Sc5HfAu4 [P4/mmm] | PET-OMat-S (machine-learned potential) (remark: without LO-TO splitting) | ω_max(Γ) 223 cm⁻¹
Co6TaTi [#25], +2% biaxial strain in the (001) plane, other dimensions held | PBEsol | net spin moment 0.59 Bohr magnetons per atom
As2FePdSr [#22], +0.8% uniaxial strain along [001] | PET-OMat-S (machine-learned potential) | strain-induced change in total energy 0.090 meV/atom | uniaxial normal stress (compression negative) 0.129 GPa
lanthanum fluoride [#59] | PBE0-1/3 | calculated electronic band gap 11.28 eV [experiment: LaF3 (P-3c1): band gap 11.2 eV (at an unstated temperature)]